First-principles data

PBEsol gives a neutral P vacancy in GaP (space group R-3m) (28-atom cell, P-rich) a ΔEf of 2.55 eV. PBE predicts that ordered Zr0.5Ti0.5Si (0 1 0) (space group Pmc2_1, no. 26) (15.5 Å slab) has a DOS within ~0.2 eV of EF of 0.646 states/eV per atom. r²SCAN predicts that a (1 1 0) slab of actinium (Ac) (space group Fm-3m, no. 225) (7.8 Å slab) has a WF of 2.71 eV. r²SCAN predicts that cubic boron monoarsenide (1 1 0) (15.3 Å slab) has a CBM depth below vacuum of 4.75 eV. PBE+rVV10L predicts that B20 GeRu (0 0 1) (9.8 Å slab) has a WF of 4.65 eV. SevenNet-0 (machine-learned potential) predicts that α-quartz GeO2 (space group P3121) has a cell volume per atom of 14.3 Å³/atom. When it is measured, the volume is 13.53 Å³/atom (diffraction). PBEsol predicts that P substituting for S (site 1 of 3) in a sheet of Ge2S3Se (5.56% P) (remark: doubtful) has a WF of 5.80 eV. RPBE gives a neutral vacant oxygen site (Va_O) in a sheet of H2MnO2 (35-atom supercell, elemental reference states) (remark: not the ground state) a ΔEf of 3.30 eV. PBE gives t-hafnium dioxide a cell volume per atom of 11.1 Å³/atom. When HfO2 (P21/c) is measured, the volume is 11.53 Å³/atom (diffraction). rSCAN predicts that an oxygen substitutional on nitrogen (O_N) (site 2 of 6) in HfN6Ti4V (space group P3m1, no. 156) (16.7% O substitution) has a DOS within ~0.4 eV of EF of 0.469 states/eV per atom. PBE predicts that a lead substitutional on bismuth (Pb_Bi) in a sheet of bismuthyl bromide (BiOBr) (substitution level 1/8) has a total spin magnetic moment of the cell of 1 μB and a maximum local spin moment of 0.237 μB. HSE06@PBE gives ordered Ga0.8Al0.2As (0 1 0) (space group Cm, no. 8) (4.0 Å slab) a CBM depth below vacuum of 3.38 eV. HSE06+D3(BJ) predicts that a (11-20) slab of lithium indium ditelluride (LiInTe2) (space group P3m1, no. 156) (9.0 Å slab) has a CBM depth below vacuum of 4.19 eV. PBEsol predicts that FeMnNi2 (1 0 0) (space group I-4m2, no. 119) (7.1 Å slab) has a DOS within ~0.2 eV of EF of 1.047 states/eV per atom, a spin polarization near EF of -48.92 % and a maximum local spin moment of 3.783 μB. HSE06@PBE gives a 2D form of MoSeTe (space group P-3m1, no. 164) (3-layer) a calculated Eg (direct) of 1.795 eV. PBE predicts that MnP-type PdSi (space group Pnma) (remark: doubtful: it includes the strain energy of another functional's geometry) has a formation energy from the elements of -0.53 eV per atom. When it is measured, the formation enthalpy is -0.28 eV/atom. PBEsol gives tantalum at a substitutional site (Ta_Nb) in niobium metal (Nb) (substitution level 1/32) (remark: doubtful) a DOS within ~0.4 eV of EF of 1.303 states/eV per atom. PBE gives Ga5AlN6 (space group Cm) a calculated max. energy gap near EF of 2.276 eV and a calculated HOMO-LUMO gap of 2.276 eV. PBEsol predicts that neutral antisite copper on the cobalt sublattice (Cu_Co) in CoCuSn2 (space group P-3m1, no. 164) (36-atom supercell, elemental reference states) has a ΔEf of -0.01 eV. HSE06@PBE predicts that Al2AsGaP2 (11-20) (space group P3m1, no. 156) (7.8 Å slab) has a CBM depth below vacuum of 3.94 eV. PBEsol gives CCrNTi (11-20) (space group R3m, no. 160) (4.4 Å slab) (remark: not the ground state) a surface energy σ of 2.89 J/m². PBE+D3 gives a sheet of GaS a CBM depth below vacuum of 3.79 eV. WC predicts that a bismuth substitutional on tellurium (Bi_Te) (next to 4 Cd) in Cd2HgTe3 (space group I-4m2, no. 119) (substitution level 1/15) (remark: doubtful) has a total spin magnetic moment of the cell of 0.007 μB and a maximum local spin moment of 0.001 μB. PBEsol predicts that ordered CuGa0.5Al0.5O2 (space group Pnnm, no. 58) has a calculated energy band gap of 1.49 eV. Experimentally, CuGa0.5Al0.5O2 (alloy, R-3m) has a band gap of 2.84 eV (optical absorption). r²SCAN gives NiAs-type CuSn (10-10) (space group P6_3/mmc, no. 194) (7.1 Å slab) (remark: doubtful: it includes the strain energy of another functional's geometry) a surface energy σ of 0.92 J/m². PBE predicts that Na2Li2BaSr3H12 (space group P-4m2) (remark: doubtful) has a harmonic mean of the directional hole effective masses of 0.460 mₑ. HSE06@PBE predicts that the (11-20) surface of KYS2 (space group R-3m) (4.1 Å film) has an ionisation energy of 6.04 eV. WC gives O2PbSnSr6 (space group Fm-3m, no. 225) a cell volume per atom of 26.7 Å³/atom. PBE0@PBE predicts that a (1 1 0) slab of thallous iodide (TlI) (space group Fm-3m, no. 225) (12.6 Å slab) has a CBM depth below vacuum of 2.71 eV. Experimentally, TlI (Cmcm) has an electron affinity of 3 eV. MACE-MPA-0+D3(BJ) (machine-learned potential) gives ordered W0.5Mo0.5Se2 (space group C2/m, no. 12) a cell volume per atom of 20.6 Å³/atom. r²SCAN gives ordered Ba0.5Sr0.5Zr0.5Ti0.5O3 (space group Pmmm, no. 47) a formation energy from the elements of -3.53 eV per atom. HSEsol gives α-tin(II) sulfide (1 1 0) (3.8 Å slab) a CBM depth below vacuum of 4.19 eV. Measurements on SnS (Pnma) find an electron affinity of 3.65 eV (single crystal, 300 K, XPS and IPES).